monoclinic Ga3AsP2O12 [C2], +1.6% (001) biaxial strain
functional: r2SCAN meta-GGA
electron effective mass: 0.58 m₀

orthorhombic ordered PbS0.5Se0.5 [Amm2]
functional: rev-vdW-DF2
formation energy from the elements: -0.57 eV atom⁻¹

Pb3ICl5, two-dimensional crystal
functional: r2SCAN meta-GGA
remark: doubtful
ionization potential (IP): 7.21 eV

hexagonal K3FeCo2F9 [P63/mmc]
functional: PBE+U
net magnetic moment μ: 0.67 μB/atom

orthorhombic ordered Mg0.5Zn0.5O [Pmc21], +3% uniaxial strain parallel to [100]
functional: r2SCAN meta-GGA
E_strained − E_unstrained: 4.032 meV per atom
axial stress under uniaxial loading (tensile positive): 3.623 GPa

LuTe3, sheet
functional: HSE06 hybrid DFT
computed band gap: 0.00 eV

α-tin(II) oxide [P4/nmm], +0.8% uniaxial strain parallel to [001]
functional: DFT-LDA
computed band gap: 0.00 eV
observed: unstrained SnO (P4/nmm): band gap 0.7 eV

wurtzite cadmium monoxide, +2% (0001) biaxial strain
functional: DFT (PBEsol)
strain along the (0001) plane normal: -4.462 %

monoclinic TaNb2N3 [Cm], -2.4% (001) biaxial strain
functional: r2SCAN meta-GGA
longest Nb bond length in the first coordination shell: 2.279 Å
strain along the (001) plane normal: 1.479 %

Ge7C [P3m1]
functional: DFT (PBEsol)
formation energy from the elements: 0.35 eV atom⁻¹

trigonal MgCdZn2S4 [P3m1]
functional: mBJ
electron effective mass: 0.29 m₀

hexagonal GdAuIn [P-62m]
functional: WC
computed band gap: 0.00 eV

monoclinic ordered NiGe0.25Si0.75 [P21], pressure: 4 GPa
functional: DFT (PBE)
density of electronic states g(E) within roughly 0.4 eV on either side of the Fermi level: 0.305 states/eV per atom

orthorhombic GeZrO3 [Amm2]
functional: HSE03
computed band gap: 3.30 eV

trigonal Ge2Y2Te5 [P-3m1]
functional: rVV10
remark: without LO-TO splitting
highest optical phonon frequency at Γ: 181 cm-1

monoclinic ditantalum pentoxide [Cm], strained +3% in shear between [010] and [001]
functional: DFT (PBEsol)
hole conductivity effective mass (directional harmonic mean): 2.304 m₀
E_strained − E_unstrained: 2.282 meV per atom
τ: 1.872 GPa

PbSi2C3 [P3m1], at 6 GPa
functional: DFT (PBEsol)
dilatation ΔV/V: -3.271 %

hexagonal NbMoSe4 [P-6m2], -2.4% (0001) biaxial strain
functional: rev-vdW-DF2
a-axis lattice constant: 3.295 Å
cell parameter along the c axis: 13.02 Å
ρ: 6.844 g cm⁻³
mean distance to the closest neighbouring atom: 2.558 Å
min. Se–1NN distance: 2.537 Å
longest Se bond length in the first coordination shell: 2.579 Å

monoclinic Sr3V2AlO9 [Cm]
functional: r2SCAN meta-GGA
net magnetic moment μ: 0.07 μB/atom

ScPb2BiO6 [Pmm2]
functional: revTPSS
remark: doubtful: it includes the strain energy of another functional's geometry
formation energy from the elements: -1.59 eV atom⁻¹

hexagonal ScTlS2 [P63/mmc], +1.2% (10-10) biaxial strain
functional: DFT (PBE)
min. optical phonon freq. at Γ (imag. as negative): 29.12 cm-1
direction-averaged optical dielectric constant: 8.580
static refractive index n(0) averaged over directions: 2.929

beta-dimagnesium silicide, lattice fixed to that of Mg2Ge
functional: TPSS
remark: without LO-TO splitting
highest optical phonon frequency at Γ: 268 cm-1
observed: unstrained Mg2Si (Fm-3m): highest zone-centre phonon 266.9 cm⁻¹ (300 K, infrared-active TO mode)

chalcostibite copper antimony disulphide, +1.6% (001) biaxial strain
functional: HSE06 hybrid DFT
computed band gap: 1.47 eV
observed: unstrained CuSbS2 (Pnma): band gap 1.5 eV (approximate)

trigonal IrCu2 [P-3m1]
functional: WC
remark: doubtful
average band velocity magnitude at EF: 3.971 10⁵ m/s

Na3SeS2 [P4/mmm]
functional: DFT-LDA
density of electronic states g(E) within roughly 0.2 eV on either side of the Fermi level: 0.316 states/eV per atom

rhombohedral ordered GaP0.5Sb0.5 [R3m], -2% (0001) biaxial strain
functional: DFT (PBEsol)
computed band gap: 0.00 eV

rhombohedral BiAlO3 [R3m]
functional: DFT (PBEsol)
computed minimum direct band gap: 2.860 eV

Mg10GaAs [Amm2]
functional: DFT (PBE)
remark: doubtful: it includes the strain energy of another functional's geometry
formation energy from the elements: -0.06 eV atom⁻¹

monoclinic Ag2CoIn3Sn2 [Pm]
functional: DFT (PBE)
average distance from the Co site to its 7 nearest neighbors: 2.708 Å

rhombohedral CuAuTe2 [R-3m]
functional: WC
density of electronic states g(E) within roughly 0.2 eV on either side of the Fermi level: 0.485 states/eV per atom
average band velocity magnitude at EF: 8.524 10⁵ m/s

monoclinic ordered SnSe1.25S0.75 [Cm]
functional: PBE+D3(BJ)
formation energy from the elements: -0.43 eV atom⁻¹

hexagonal AgYO2 [P63/mmc]
functional: DFT (PBEsol)
computed band gap: 2.60 eV